Simulation summary

In the lab, unstrained TiO2 (anatase, I41/amd) shows a smallest direct gap of 3.98 eV (experiment quoted from earlier work). Calculations on TiO₂-II (-0.5% biaxial strain in the (001) plane) with HSEsol yield a theoretical minimum direct energy gap of 4.119 eV.

With PBE, we obtain for GeSc₂Se₂Te₂ in #119 a theoretical minimum direct energy gap of 0.511 eV.